DFT results

According to GW (G0W0@PBE), tausonite (strontium titanate) (relaxed from Pm-3m) has a computed minimum direct band gap of 3.664 eV. In the lab, SrTiO3 (Pm-3m) shows a smallest direct gap of 3.77 eV (cubic perovskite, single crystal, 300 K, spectroscopic ellipsometry). According to revTPSS, copper(I) telluride in Fm-3m, cubic (at 9 GPa) (remark: doubtful: the gap is so narrow that the bands may be crossed or inverted) has a computed band gap of 0.02 eV. Experimentally, Cu2Te (phase not stated) at ambient pressure has an optical gap of 1.08 eV. At the rSCAN level, CdMgS2 in P-6m2 shows a computed band gap of 1.41 eV. At the PBE+D3 level, bismuth selenobromide in Pnma, orthorhombic (remark: doubtful: it relaxed to a cell whose proportions differ from the given one's by over 8%) shows a computed band gap of 1.39 eV. Experiment gives it an optical gap of 1.5 eV (light polarised E parallel to c). According to LDA, Hg<sub>2</sub>SSe in P3m1, trigonal (remark: doubtful) has a c<sub>44</sub> of 12.93 GPa, a ν<sub>H</sub> of 0.390, a polycrystalline P-wave velocity of 3.171 km/s, a v<sub>t</sub> (polycrystal) of 1.347 km/s and an elastic-constant Debye temperature T<sub>D</sub> of 152.1 K. According to PBE, the Ti-Mo compound TiMo in Cmmm, orthorhombic (+3% [001] uniaxial strain) has a DOS within ~0.2 eV of E<sub>F</sub> of 1.387 states/eV per atom, an average Fermi velocity of 3.999 10⁵ m/s and an axial stress under uniaxial loading (tensile positive) of 3.557 GPa. At the PET-OMAD-S (machine-learned potential) level, indium gallium antimonide (In<sub>6</sub>GaSb<sub>7</sub>) in R3m, rhombohedral (remark: without LO-TO splitting) shows an ω<sub>max</sub>(Γ) of 200 1/cm. According to r²SCAN, lithium lanthanum lead phosphide (LiLaPbP<sub>2</sub>) in Pmmm, orthorhombic has a computed band gap of 0.00 eV. At the PBEsol level, InBNAs in R3m, rhombohedral shows a theoretical density of 6.031 g/cc, a mean NN distance of 1.833 Å, a lattice parameter along the a axis of 3.451 Å, a unit-cell parameter c of 17.18 Å and an average distance from the B site to its first coordination shell of 1.516 Å. According to r²SCAN, NiPdGeSi in Pm, monoclinic has an enthalpy of formation of -0.40 eV/atom. At the PBE level, gallium aluminum nitride (GaAlN<sub>2</sub>) in P3m1, trigonal (+1.5% (0001) biaxial strain) shows a lattice parameter along the a axis of 3.219 Å, a unit-cell parameter c of 5.107 Å, a theoretical density of 4.519 g/cc, a mean NN distance of 1.933 Å, a smallest first-neighbour distance of gallium of 1.969 Å and a maximum distance from Ga to its first-shell neighbors of 1.988 Å. At the r²SCAN level, a 2D sheet of molybdenum disulfide (+1.6% in-plane uniaxial strain perpendicular to the shortest lattice vector) (remark: without LO-TO splitting) shows an ω<sub>max</sub>(Γ) of 465 1/cm.